compound & symmetry & system & functional & mean atomic volume [Å3/atom] & expt. \\
\hline
Sr₂PdAl₃ & P6̄m2 & - & vdW-DF3-opt1 & 25.6 & - \\
YHfB₄ & P6/mmm & 2 + 2 superlattice & DFT (r2SCAN) & 10.9 & - \\
BaBi₂O₄ & C2/m & at 6 GPa & HSE06+D3(BJ) & 16.2 & - \\
Pt₃Si & I4/mcm & - & DFT (r2SCAN) & 14.7 & - \\
CsCl-type MnRh & - & +0.8% biaxial strain in the (110) plane & r2SCAN+rVV10 & 13.8 & unstrained MnRh (Pm-3m): volume 14.10 Å³/atom (diffraction) \\
La₆CuAuGa₄ & I4/mmm & - & HISS & 26.9 & - \\
Pb4S2SeTe & P4mm & - & rev-vdW-DF2 & 30.5 & - \\
ZrIrPtZn & I4̄m2 & - & hybrid DFT (HSE06) & 15.8 & - \\
Ca₂Pt₅AuAl₄ & Cmmm & +1.5% uniaxial strain along [001] & CHGNet 0.3.0 (machine-learned potential) & 18.5 & - \\
TiSiC2 & P-4m2 & -1% uniaxial strain along [110] & DFT (LDA) & 11.4 & - \\
TaNbFe & Imma & - & DFT (r2SCAN) & 15.5 & - \\
ScRhAu2 & P4/mmm & -1.5% uniaxial strain along [110] & DFT (PBEsol) & 16.1 & - \\